| compound | symmetry | method | mean atomic volume [A^3/atom] | experimental value |
|---|---|---|---|---|
| tetragonal SrCl2 | P42/mnm, #136 | DFT-r2SCAN | 34 | SrCl2 (Fm-3m): volume = 28.23 Å³/atom (diffraction) |
| SrMn2Co2Al2Ge2 | I4mm | DFT-r2SCAN | 16 | - |
| rhombohedral PmBr3 | R-3, #148 | r2SCAN+rVV10 | 37 | - |
| trigonal Co2IrO6 | P-31m, #162 | r2SCAN+rVV10 | 10 | - |
| tetragonal CaAs2Se4 | P4/mmm, #123 | DFT-r2SCAN | 27 | - |
| tetragonal Hf4W7Tc3Zn2 | P4/mmm, #123 | DFT-r2SCAN | 17 | - |
| monoclinic BaGa2GeTe5 | Pm, #6 | DFT-r2SCAN | 38 | - |
| tetragonal Ti2TcO6 | P42/mnm, #136 | r2SCAN+U | 11 | - |
| tetragonal GeSb2O7 | P42/m, #84 | r2SCAN+rVV10 | 11 | - |
| orthorhombic LiCuMg5NiO8 | Immm, #71 | r2SCAN+U | 9 | - |
| MnTc3O8 | C222 | DFT-r2SCAN | 12 | - |
| monoclinic Ag3RuS8 | P2/m, #10 | optB86b-vdW | 19 | - |
| orthorhombic NiCu6Sn | Pmma, #51 | DFT-r2SCAN | 13 | - |
| trigonal CdZnSnSb2Te | P3m1, #156 | r2SCAN+rVV10 | 32 | - |
| monoclinic VSb2Se7 | C2/m, #12 | r2SCAN+rVV10 | 26 | - |
| AlHfVO6 | Pna21 | DFT-r2SCAN | 10 | - |
| NbMnAuSnSi | P21/m | DFT-r2SCAN | 17 | - |
| trigonal SrYSnSb3 | P-3m1, #164 | DFT-r2SCAN | 32 | - |
| monoclinic SrHf2CoP4 | P21/m, #11 | DFT-r2SCAN | 19 | - |
| monoclinic Mg5CrAs4 | C2/m, #12 | r2SCAN+rVV10 | 21 | - |
| orthorhombic In3C2 | Pmmm, #47 | DFT-r2SCAN | 20 | - |
| monoclinic InAlSe2S | Cc, #9 | r2SCAN+rVV10 | 26 | - |
| orthorhombic Zn4TiO5 | Cmc21, #36 | r2SCAN+U | 12 | - |
| rhombohedral CaPbO3 | R3c, #161 | r2SCAN+rVV10 | 14 | - |